Simulation summary

RPBE run on Mn₂Al₃Si₃O₁₄H₃ (P2₁/m, monoclinic) finished: spin moment of manganese = 4.23 Bohr magnetons
PBEsol run on Mn₃Sm₂Sb₄S₁₂ (C2/m, monoclinic) (remark: 4f moments left out) finished: spin moment of manganese = 3.92 Bohr magnetons
rev-vdW-DF2 run on ZnMn₂As₂ (P3̄m1, trigonal) finished: spin moment of manganese = 3.12 Bohr magnetons
SCAN run on MnSiO₃ clinopyroxene finished: spin moment of manganese = 4.18 Bohr magnetons
vdW-DF2 run on pyrophanite (TiMnO₃) (R3̄, rhombohedral) finished: spin moment of manganese = 3.96 Bohr magnetons [measured: ordered moment = 4.6 μB (for Mn, neutron diffraction)]
BEEF-vdW run on MnPSe₃ (R3̄, rhombohedral) finished: spin moment of manganese = 4.34 Bohr magnetons [measured: ordered moment = 4.74 μB (for Mn, 4.2 K, neutron powder diffraction)]
PBE run on Heusler Ru2MnGa (Fm-3m) finished: spin moment of manganese = 2.56 Bohr magnetons
r2SCAN run on Mn₂Sc Laves phase finished: spin moment of manganese = 3.57 Bohr magnetons
r2SCAN+U run on hübnerite (WMnO₄) finished: spin moment of manganese = 4.18 Bohr magnetons [measured: ordered moment = 4.42 μB (for Mn)]
vdW-DF-cx run on orthorhombic perovskite MnNaF₃ finished: spin moment of manganese = 4.14 Bohr magnetons
PBEsol run on CuAu-I-type PtMn finished: spin moment of manganese = 3.53 Bohr magnetons [measured: ordered moment = 4.3 μB (for Mn, neutron diffraction)]
r2SCAN+rVV10 run on Mn2SiO4 (Pnma) finished: spin moment of manganese = 4.20 Bohr magnetons [measured: ordered moment = 2.56 μB (tephroite, single crystal, for Mn, 20 K, M1 site, antiferromagnetic component, in applied magnetic field, polarized neutron diffraction)]